12H AlON polytypoid (Al$_{6}$O$_{3}$N$_{4}$) in P6$_{3}$/mmc by DFT (r2SCAN) => average volume per atom 9.9 A^3/atom
SrIn$_{2}$O$_{4}$ (strontium indium oxide) in Cmcm by DFT (r2SCAN) => average volume per atom 13.4 A^3/atom; vs measured: SrIn2O4 (Pnma): volume = 13.10 Å³/atom (diffraction)
SrCu$_{9}$Al$_{4}$ intermetallic in I4/mcm by DFT (r2SCAN) => average volume per atom 14.4 A^3/atom
Na$_{4}$TeO$_{5}$ in I4 by DFT (r2SCAN) => average volume per atom 12.6 A^3/atom; vs measured: Na4TeO5 (P-1): volume = 11.88 Å³/atom (diffraction)
B6C in R-3m by DFT (r2SCAN) => average volume per atom 7.7 A^3/atom; vs measured: B6C (Cmcm): volume = 8.21 Å³/atom (diffraction)
MoOF$_{4}$ in I4 by DFT (r2SCAN) => average volume per atom 14.3 A^3/atom; vs measured: MoOF4 (P21/c): volume = 15.25 Å³/atom (diffraction)
Ti$_{2}$V$_{2}$W$_{2}$Zn intermetallic in P4/mmm by DFT (r2SCAN) => average volume per atom 15.0 A^3/atom
CoNi5Si2 in P4/mmm by DFT (r2SCAN) => average volume per atom 10.4 A^3/atom
CrB-type SrGe by r2SCAN+rVV10 => average volume per atom 28.4 A^3/atom; vs measured: volume = 28.46 Å³/atom (diffraction)
BaSnV$_{2}$O$_{7}$ (barium tin vanadium oxide) in Pc by r2SCAN+rVV10 => average volume per atom 15.6 A^3/atom
GeSiAs$_{2}$ in P3m1 by r2SCAN+rVV10 => average volume per atom 23.5 A^3/atom
Cu4Ge2HI4Br in P-3m1 by HSEsol => average volume per atom 26.0 A^3/atom
TiNbVO6 in P21 by DFT (r2SCAN) => average volume per atom 10.8 A^3/atom
Ba$_{4}$InO (barium indium oxide) in Cmcm by optB86b-vdW => average volume per atom 36.0 A^3/atom
CrF$_{2}$ (chromium fluoride) in P4$_{2}$/mnm by hybrid DFT (HSE06) => average volume per atom 14.3 A^3/atom; vs measured: CrF2 (P21/c): volume = 12.96 Å³/atom (diffraction)
HfZr$_{7}$O$_{12}$S$_{4}$ in P222$_{1}$ by DFT (r2SCAN) => average volume per atom 12.5 A^3/atom
double perovskite Bi$_{2}$NiMnO$_{6}$ in P2$_{1}$/c by r2SCAN+U => average volume per atom 11.6 A^3/atom
La$_{12}$Rh$_{6}$Bi intermetallic in Im-3 by DFT (r2SCAN) => average volume per atom 29.8 A^3/atom
Cu$_{5}$S$_{2}$Cl$_{3}$ in P3m1 by DFT (r2SCAN) => average volume per atom 18.7 A^3/atom
AgAs$_{2}$ (silver arsenide) in P2$_{1}$/c by DFT (r2SCAN) => average volume per atom 22.9 A^3/atom
Rh$_{2}$Si (rhodium silicide) in Pnma by DFT (r2SCAN) => average volume per atom 13.2 A^3/atom
Na$_{9}$TlCaPdSc$_{4}$O$_{14}$ in P-1 by DFT (r2SCAN) => average volume per atom 12.7 A^3/atom
Li$_{3}$BiTe (lithium bismuth telluride) in P4/nmm by r2SCAN+rVV10 => average volume per atom 23.4 A^3/atom
Zr8Ir5Ag3Sn6Sb2 in I-43m by HSEsol => average volume per atom 21.1 A^3/atom